r²SCAN gives BST50 (P4mm) an a of 3.950 angstrom and a c-axis lattice parameter of 7.977 angstrom. PET-OMat-S (machine-learned potential) predicts that a neutral Sn monovacancy (V_Sn) in SnSi4C5 (P3m1) (40-atom supercell, referenced to the pure elements) has an E_f of 3.8 eV. DFT-LDA predicts that Sn2Pb2SeS3 (Fmm2) has a D_calc of 6.914 g cm⁻³, a nearest-neighbor distance averaged over all atoms of 2.828 angstrom, an a of 8.223 angstrom, a b-axis lattice constant of 11.67 angstrom, a c-axis lattice parameter of 8.281 angstrom and an average bond length from S to its 6 closest atoms of 2.912 angstrom. GGA-PBEsol predicts that the (11-20) surface of Ga3InC3 (P-6m2) (3.4 Å slab) has a surface energy σ of 1.2 J/m2. GGA-PBEsol gives aluminum arsenate (P3_121) an a of 5.044 angstrom, a c-axis lattice parameter of 11.34 angstrom, a D_calc of 3.307 g cm⁻³, a nearest-neighbor distance averaged over all atoms of 1.715 angstrom and an average bond length from As to its 4 closest atoms of 1.707 angstrom. As measured, it has a = 5.028, c = 11.228 Å (diffraction) and a density of 3.32 g/cm³ (alarsite). r2SCAN+D3(BJ) predicts that the (110) surface of β-silicon carbide (H-capped slab of thickness 10.8 Å) has an electron affinity of 3.1 eV. GGA-PBE gives a neutral S monovacancy (V_S) in wurtzite zinc sulfide (P6_3mc) (-0.5% biaxial strain in the (0001) plane, 36-atom supercell) an average outward relaxation of the first-neighbor shell around the defect of -0.215 angstrom and a largest displacement of a host atom of 0.522 angstrom. GGA-PBE predicts that a neutral O monovacancy (V_O) in lithium cuprate (Immm) (25-atom supercell) has a M_tot per cell of 3 Bohr magnetons and a maximum local spin moment of 0.541 Bohr magnetons. PET-OMAD-S (machine-learned potential) gives ReNbSi4 (P-1) a V/N of 14 Å^3/atom. GGA-PBEsol gives the (11-20) surface of Zn5S3Se2 (R3m) (7.7 Å slab) a valence band maximum below the vacuum level of 6.0 eV. GGA-PBE gives Se substituting for As (site 3 of 5) in Ga3Al3As5Sb (P3m1) (1 in 15) an a of 4.121 angstrom, a c-axis lattice parameter of 20.31 angstrom, an average distance from the impurity site to the 4 nearest atoms of 2.613 angstrom and a volumetric strain based on volume per atom of 0.660 %. DFT-LDA gives a neutral N monovacancy (V_N) in Hf3TiC3N (R3m) (32-atom supercell) an average DOS within approximately ±0.4 eV of the Fermi level of 0.187 states/eV per atom.